{"compound": "Sn2OF2", "space_group": "#12", "system": "+1% equibiaxial strain in (001)", "method": "LDA", "remark": "doubtful: the k-points may have missed a band edge, or a crossing of bands", "m_h* (harmonic average over directions) [m₀]": 1.020}
{"compound": "TiMo2Se6", "system": "atomically thin sheet", "method": "GGA-PBEsol", "DOS within ~0.2 eV of E_F [states/eV per atom]": 0.297}
{"compound": "BaFe2B2O7", "space_group": "#63", "method": "r²SCAN", "maximum site-projected spin moment [μB]": 3.980}
{"compound": "plumbous oxide", "system": "atomically thin sheet, in-plane uniaxial ε = -3%, ⊥ shortest lattice translation", "method": "GGA-PBEsol", "energy relative to the unstrained structure [meV per atom]": -0.219, "uniaxial membrane stress (negative in compression) [N/m]": 0.033}
{"compound": "Pb2TiSnO6", "space_group": "#99", "method": "r²SCAN", "remark": "doubtful: it includes the strain energy of another functional's geometry", "formation energy [eV/atom]": -2.1}
{"compound": "CaPbSn2O6", "space_group": "#25", "method": "GGA-PBE", "V/N [Å3/atom]": 14}
{"compound": "Ta2Mo4CN5", "space_group": "#156", "method": "GGA-PBE", "formation energy [eV/atom]": -0.5}
{"compound": "Mg2TeS", "space_group": "#8", "method": "r²SCAN", "density [g/cm3]": 3.135, "mean nearest-neighbour distance [Å]": 2.537, "unit-cell edge length a [Å]": 7.463, "unit cell dimension c [Å]": 6.917, "conventional unit cell angle β [deg]": 90.01, "⟨d_NN⟩ (Mg site, 4-fold coordination) [Å]": 2.627}
{"compound": "WCo3", "space_group": "#194", "system": "in the unit cell of WRu3", "method": "GGA-PBEsol", "mean nearest-neighbour distance [Å]": 2.670, "⟨d_NN⟩ (Co site, 12-fold coordination) [Å]": 2.697}
{"compound": "CrB-type YSi", "space_group": "Cmcm", "system": "+1.2% biaxial strain in the (100) plane", "method": "GGA-PBE", "longest Si bond length in the first coordination shell [Å]": 2.528, "ε_⊥ (normal to the (100) plane) [%]": -0.760}
{"compound": "SnGe3Si8", "space_group": "P3m1", "system": "-1.2% biaxial strain in the (0001) plane", "method": "MACE-MPA-0 (machine-learned potential)", "V/N [Å3/atom]": 22}
{"compound": "wurtzite BeTe", "space_group": "P63mc", "system": "+1.5% biaxial strain in the (0001) plane", "method": "PET-MAD-S 1.6 (machine-learned potential)", "energy relative to the unstrained structure [meV per atom]": 4.096, "avg. in-plane stress (+ = tension) [GPa]": 1.874}
{"compound": "BaAlGe", "space_group": "#187", "system": "+2.25% equibiaxial strain in (0001)", "method": "PBE+D3(BJ)", "theoretical band-gap energy [eV]": 0.0, "experimental value": "unstrained BaAlGe (P-6m2): band gap = 0 eV (a metal, no gap)"}
{"compound": "Y3Sc4N7", "space_group": "#166", "system": "ordered, space group R-3m, 29% unlike pairs", "method": "GGA-PBE", "remark": "doubtful: it includes the strain energy of another functional's geometry", "formation energy [eV/atom]": -1.8}
{"compound": "LiGaSTe", "space_group": "#6", "method": "GGA-PBEsol", "remark": "doubtful: the cell's symmetry or starting geometry may have kept it from a lower structure", "DOS within ~0.2 eV of E_F [states/eV per atom]": 0.162}
{"compound": "BiSn", "space_group": "Fm-3m", "method": "RPBE", "remark": "doubtful: the k-mesh, or the interpolation on it, may be too coarse", "DOS within ~0.2 eV of E_F [states/eV per atom]": 0.636, "Fermi velocity averaged over the Fermi surface [10⁵ m/s]": 12.39}